Within HSE06 hybrid DFT, rhombohedral Zn4MgS3Se2 [No. 160] is found to have an average volume per atom of 21.8 A^3/atom. Measurements on unstrained CdS (P63mc) find a volume of 25.12 Å³/atom (diffraction). wurtzite CdS [P63mc] (+1.5% biaxial strain in the (0001) plane) was studied in PBEsol+D3, where its average volume per atom equals 24.5 A^3/atom. monoclinic Mg3CaH4N4 [No. 3] was studied in PET-OMat-S (machine-learned potential), where its average volume per atom equals 10.8 A^3/atom. Within GGA-PBEsol, Cd3HgTe4 [Amm2] is found to have an average volume per atom of 36.2 A^3/atom. monoclinic SnCaSr2Te4 [No. 10] was studied in AM05, where its average volume per atom equals 34.3 A^3/atom. Within PET-OMat-S (machine-learned potential), RbY2TlTe4 [P-6m2] is found to have an average volume per atom of 36.6 A^3/atom. rhombohedral Al4In3P7 [No. 160] was studied in GFN1-xTB (tight binding), where its average volume per atom equals 23.5 A^3/atom. Within GGA-PBEsol, Ba3SrO4 [Cmmm] is found to have an average volume per atom of 19.7 A^3/atom.